Task: estimate the GGA-PBEsol result for rhombohedral HfSiC2 (space group R3m, no. 160) (ε_[0001] = +0.75%, uniaxial).
Answer: atomic volume 13.0 Å³ per atom

Task: estimate the rev-vdW-DF2 result for trigonal Zr3SnS4Se4 (space group P3m1, no. 156).
Answer: atomic volume 24.4 Å³ per atom

Q: What does r2SCAN+SOC give for tetragonal CuMo2Ti3 (space group P4/mmm, no. 123)?
A: The atomic volume is 15.3 Å³ per atom.

Q: What does HSE06 give for rhombohedral HfAl2BaO6 (space group R-3, no. 148)?
A: The atomic volume is 14.2 Å³ per atom.

Task: estimate the GGA-PBEsol result for hexagonal AuZr4C2As (space group P-6m2, no. 187).
Answer: atomic volume 16.2 Å³ per atom

Q: What does PET-MAD-S 1.6 (machine-learned potential) give for orthorhombic ordered PbGe0.4Sn0.6 (space group Imm2, no. 44) ((010) biaxial strain, ε = +2%)?
A: The atomic volume is 36.6 Å³ per atom.

Task: estimate the rigid-ion Morse (force field) result for MgGeO3 (space group R3) (-1.2% biaxial strain in the (0001) plane).
Answer: atomic volume 9.5 Å³ per atom
Experiment gives unstrained MgGeO3 (C2/c) a volume of 10.88 Å³/atom (293 K, diffraction).

Q: What does r²SCAN give for trigonal ZnSnBeSe3 (space group P3m1, no. 156) (remark: doubtful: it relaxed to a cell whose proportions differ from the given one's by over 8%)?
A: The atomic volume is 26.5 Å³ per atom.

Task: estimate the r²SCAN result for monoclinic FeSbTe (space group P21/c, no. 14).
Answer: atomic volume 20.3 Å³ per atom

Q: What does mBEEF give for trigonal Al6Cu3Ru (space group P3m1, no. 156)?
A: The atomic volume is 14.7 Å³ per atom.

Q: What does GGA-PBEsol give for tetragonal Mn3Ti5 (space group P4/mmm, no. 123)?
A: The atomic volume is 13.7 Å³ per atom.

Task: estimate the MS0 result for NiAs-type ScTe (space group P63/mmc).
Answer: atomic volume 25.7 Å³ per atom

Q: What does r²SCAN give for chalcopyrite CdSiAs2?
A: The atomic volume is 23.9 Å³ per atom.

Task: estimate the PET-OMat-S+D3(BJ) (machine-learned potential) result for tetragonal In3Ru (space group P42/mnm, no. 136).
Answer: atomic volume 22.4 Å³ per atom

Task: estimate the r2SCAN+D3(BJ) result for monoclinic TaW2Se6 (space group Cm, no. 8).
Answer: atomic volume 20.9 Å³ per atom

Q: What does HSE06 give for trigonal NbTaSrBa3O9 (space group P3m1, no. 156) ((0001) biaxial strain, ε = +2%)?
A: The atomic volume is 15.9 Å³ per atom.